Simulation summary

DFT-PBEsol run on Hf2Ta2C3 [R-3m] finished: volume = 12.8 Å³ per atom
r2SCAN0 run on beta-Mg2Si finished: volume = 21.1 Å³ per atom [measured: volume = 21.34 Å³/atom (diffraction)]
r2SCAN+rVV10 run on C4H4N2 [Pnnm] finished: volume = 9.5 Å³ per atom
HSE06+D3 run on Cd2ZnSe3 [Imm2] finished: volume = 25.7 Å³ per atom
r2SCAN+rVV10 run on CoC6O2N6H8 [C2/m] finished: volume = 10.4 Å³ per atom [measured: volume = 10.98 Å³/atom (293 K, diffraction)]
DFT-r2SCAN run on Ti3CBi [Cmcm] finished: volume = 16.2 Å³ per atom
r2SCAN+rVV10 run on hexagonal Y(OH)3 [P63/m] finished: volume = 8.5 Å³ per atom [measured: volume = 8.59 Å³/atom (diffraction)]
DFT-r2SCAN run on SrAg10Al2 [Immm] finished: volume = 18.8 Å³ per atom
DFT-r2SCAN run on Al2O3 [Pbcn] finished: volume = 8.3 Å³ per atom [measured: Al2O3 (R-3c): volume = 8.49 Å³/atom (diffraction)]
DFT-r2SCAN run on Ag2CuSbS4 [I-4] finished: volume = 22.4 Å³ per atom
r2SCAN+rVV10 run on Hg3ZnTe4 [I-42m] finished: volume = 32.9 Å³ per atom
DFT-r2SCAN run on CrMoO4 [Cmmm] finished: volume = 10.4 Å³ per atom